First-principles data

crystal, space group, case, experiment, theory, remark, result
K3TaS2Se2, Fmm2, -, -, PET-OMAD-S (machine-learned potential), without LO-TO splitting, top zone-centre optical mode 424 1/cm
CrAu3, Pm-3m, -, -, DFT (r2SCAN), -, magnetic moment per atom 1.15 μB/atom
In4Pd4BiSb3, P-43m, -, -, DFT-PBEsol, without LO-TO splitting, top zone-centre optical mode 165 1/cm
B3 BeTe, -, -, -, DFT (LDA), -, VRH Poisson's ratio 0.225; vL (polycrystal) 4.817 km/s; aggregate shear-wave velocity VS 2.869 km/s; Debye temperature derived from elastic moduli 340.4 K
HfSiO4, I4_1/a, same cell size and shape as TiSiO4, "unstrained HfSiO4 (I41/amd): highest zone-centre phonon 1022 cm⁻¹ (powder, Raman spectroscopy)", DFT (r2SCAN), without LO-TO splitting, top zone-centre optical mode 1017 1/cm
SiH3Br, Cmc2_1, at 4 gigapascals, -, PBE0, -, "calculated direct gap Eg,dir 6.464 eV"
ordered Mg0.75Hg0.25S, P-43m, (110) plane strained biaxially by +2%, -, DFT-PBEsol, -, total (electronic + ionic) dielectric constant 9.1
ordered WSe1.5Te0.5, Imm2, -, -, HISS, -, calculated VBM–CBM gap 1.34 eV
La3Te2S, P-3m1, at 2 gigapascals, -, HISS, -, electronic DOS in a window of about ±0.2 eV centered on the Fermi energy 0.501 states/eV per atom
Ga2Si2O7, Fd-3m, same cell size and shape as In2Si2O7, -, DFT (r2SCAN), -, minimum optical phonon frequency ω_min at the Γ point (imaginary modes negative) -157.0 1/cm
ordered MgS0.2Te0.8, I-4m2, -, -, DFT-PBEsol, -, "minimum optical phonon frequency ω_min at the Γ point (imaginary modes negative) 37.62 1/cm; direction-averaged optical dielectric constant 5.466; n_avg (long-wavelength limit, mean over directions) 2.338; Δn (ne − no) 0.017"
BaPb3O4, I4mm, -, -, DFT (r2SCAN), -, "minimum optical phonon frequency ω_min at the Γ point (imaginary modes negative) 59.60 1/cm; direction-averaged optical dielectric constant 5.353; n_avg (long-wavelength limit, mean over directions) 2.314; Δn (ne − no) -0.159"
ordered CdSi0.5Ge0.5N2, I-4, -, -, DFT-PBEsol, -, vL (polycrystal) 6.608 km/s; aggregate shear-wave velocity VS 3.534 km/s; Debye temperature derived from elastic moduli 508.9 K
Ba2PbF6, Immm, -, -, DFT-PBEsol, -, formation energy per atom -3.38 eV/atom
CdZn4Se2Te3, R3m, +1% uniaxial strain along [1-100], -, Stillinger-Weber (force field), without LO-TO splitting, top zone-centre optical mode 311 1/cm
CaIrRhO6, P312, -, -, PBEsol+SOC, doubtful, calculated VBM–CBM gap 0.00 eV
LaSc2Br3At6, Cm, -, -, DFT (LDA), -, average volume per atom 36.9 Å³/atom
MnPdO4, P-1, -, -, r2SCANh, -, calculated VBM–CBM gap 2.21 eV
TaNb2Mn, Immm, -, -, DFT (r2SCAN), -, electronic DOS in a window of about ±0.2 eV centered on the Fermi energy 0.569 states/eV per atom; ⟨vF⟩ 5.322 10⁵ m/s
LiScC, F-43m, [111] axis strained uniaxially by -1%, -, DFT-PBEsol, -, average volume per atom 12.1 Å³/atom
TiSiC2, P3m1, at 3 gigapascals, -, PET-OMat-S (machine-learned potential), -, average volume per atom 11.7 Å³/atom
ordered W0.5Mo0.5Pt, I4/mmm, -, -, PET-OMAD-S (machine-learned potential), -, isotropic shear modulus μ (Hill approximation) 154.4 GPa; E_Hill 394.3 GPa; ΔE (vs. Pmm2 phase) 48.50 meV atom⁻¹; VRH Poisson's ratio 0.277; vL (polycrystal) 5.183 km/s; aggregate shear-wave velocity VS 2.881 km/s
ZrVW2, P4/mmm, -, -, hybrid DFT (HSE06), without LO-TO splitting, top zone-centre optical mode 299 1/cm
In5PAs3Sb, R3m, -, -, PET-OMat-S (machine-learned potential), -, C44 20.94 GPa; VRH Poisson's ratio 0.282; Vickers hardness HV from an empirical formula 3.548 GPa; vL (polycrystal) 3.854 km/s; aggregate shear-wave velocity VS 2.123 km/s; Debye temperature derived from elastic moduli 225.9 K
SnF3, Fm-3m, -, -, rSCAN, -, "calculated direct gap Eg,dir 3.910 eV"
ordered Cu2Sn0.5Si0.5S3, Cm, (001) plane strained biaxially by -2.4%, -, hybrid DFT (HSE06), -, maximum first-shell bond length around tin 2.512 angstrom; ε⊥ (normal to the (001) plane) 1.533 %
NiCuAl, Cmcm, (010) plane strained biaxially by +1.2%, -, PET-OMat-S (machine-learned potential), -, strain energy per atom 2.817 meV atom⁻¹; mean biaxial stress (tension positive) 3.076 GPa
ζ′-Au5Sn, -, at 5 gigapascals, Au5Sn (R32) at ambient pressure: volume 17.88 Å³/atom (diffraction), hybrid DFT (HSE06), -, average volume per atom 17.8 Å³/atom
YSeO3F, P2_1/m, [100] axis strained uniaxially by -1.5%, -, DFT (r2SCAN), -, total (electronic + ionic) dielectric constant 8.3
MgY2HfO6, R-3, same cell size and shape as MgLa2HfO6, -, HSEsol, -, calculated VBM–CBM gap 5.73 eV
VPt, P4/mmm, "under uniaxial strain of +2% in the [001] direction, other dimensions fixed", -, optB88-vdW, -, electronic DOS in a window of about ±0.2 eV centered on the Fermi energy 0.757 states/eV per atom; ⟨vF⟩ 4.409 10⁵ m/s; strain energy per atom 7.243 meV atom⁻¹; applied uniaxial stress (σ > 0 for tension) 7.754 GPa
BaRh3B2, P6/mmm, -, -, optB88-vdW, -, average volume per atom 14.3 Å³/atom